Computed values

Compound & Space group & System & observed & Method & Calculated band gap [eV] \\
\hline
GeHf3O8 & Immm & - & - & WC & 1.97 \\
Zr4HfO10 & Immm & - & - & DFT (LDA) & 3.24 \\
YGaN2 & P3m1 & +1.2% biaxial strain in the (0001) plane & - & DFT (r2SCAN) & 1.12 \\
gallium aluminum nitride GaAl$_{5}$N$_{6}$ & P3m1, #156 & - & - & hybrid DFT (HSE06) & 4.82 \\
Mg$_{3}$SeTe$_{2}$ & Imm2, #44 & uniaxial [100] strain of +1.5% & - & PBEsol+D3(BJ) & 2.12 \\
gadolinium sesquioxide & P6/mmm, #191 & - & Gd2O3 (bixbyite, Ia-3): band gap = 5.3 eV & DFT-PBEsol & 1.57 \\
O$_{12}$Si$_{3}$Sn$_{2}$Zr & P1, #1 & - & - & mBJ & 4.30 \\
ordered GeS$_{0.125}$Se$_{0.875}$ & Cm, #8 & (001) biaxial strain, ε$_{∥}$ = +2.4%, ε$_{⊥}$ = 0 & - & optB88-vdW & 1.00 \\
BaSrZr2O6 & Amm2 & on the lattice of BaSrTi2O6 & - & DFT (r2SCAN) & 4.03 \\
aluminium thiophosphate & I222, #23 & +0.8% equibiaxial strain in (001) & - & r2SCAN+D3(BJ) & 2.81 \\
wurtzite CdSe & P63mc & +1% uniaxial strain along [0001] & unstrained CdSe (P63mc): band gap = 1.7 eV (bulk) & PBEsol0 & 1.89 \\
B$_{2}$GeO$_{6}$Pb & R-3, #148 & - & - & HSE06@PBE & 5.13 \\
AsClTi & P3m1, #156 & -0.5% equibiaxial strain in (0001) & - & PBEsol0 & 1.75 \\
titanium(III) nitride & - & +1.6% equibiaxial strain in (111) & unstrained TiN (rock-salt (B1), Fm-3m): band gap = 0 eV (a metal, no gap) & SCAN & 0.00 \\
CaGeSb$_{2}$Zn & P-6m2, #187 & - & - & LAK & 0.00 \\
yttrium orthotantalate & I-4m2, #119 & - & YTaO4 (P2/c): optical gap = 5.1 eV (at an unstated temperature, from absorption and luminescence, on a powder) & vdW-DF2 & 2.30 \\
Mg6S2Se3Te & P3m1 & - & - & DFT-PBEsol & 1.33 \\
Ga$_{3}$InS$_{3}$Se & P3m1, #156 & +1.6% equibiaxial strain in (0001) & - & DFT (LDA) & 0.71 \\
rock-salt strontium monosulfide & - & - & band gap = 4.32 eV (an indirect gap, at an unstated temperature) & GW (G0W0 from PBEsol) & 3.96 \\
ordered W$_{0.75}$Mo$_{0.25}$S$_{2}$ & Imm2, #44 & uniaxial [100] strain of +2% & W0.75Mo0.25S2 (alloy, P63/mmc): optical gap = 1.9 eV (1 layer, reflectance contrast at room temperature) & PBE+D3(BJ) & 0.83 \\
indium gallium nitride InGa$_{2}$N$_{3}$ & C222$_{1}$, #20 & - & - & HSE06@PBE & 1.87 \\
potassium aluminum ruthenium oxide KAlRu$_{2}$O$_{6}$ & Imm2, #44 & (001) biaxial strain, ε$_{∥}$ = +1%, ε$_{⊥}$ = 0 & - & DFT (r2SCAN) & 0.00 \\
lithium bismuth gallium oxide Li$_{2}$BiGaO$_{4}$ & P-3m1, #164 & - & - & DFT-PBEsol & 0.87 \\
β-GaInO$_{3}$ & - & - & band gap = 3.3 eV (β-Ga2O3 type, approximate) & HSE06@PBE & 3.36 \\